C40 VSi₂ (P6₂22); vdW-DF-cx; mean atomic volume: 12.7 Å³/atom; vs experiment: volume 12.82 Å³/atom (diffraction)
intermetallic TaNi₉Al₂ (P4/mmm); GGA-PBE; magnetization M: 0.03 μB/atom
WSeTe, 2D sheet; MS2; calculated band-gap energy: 0.00 eV
strontium aluminum titanium oxide SrAl₂TiO₆ (P4/mmm); SevenNet-l3i5 (machine-learned potential); formation energy from the elements: -2.60 eV/atom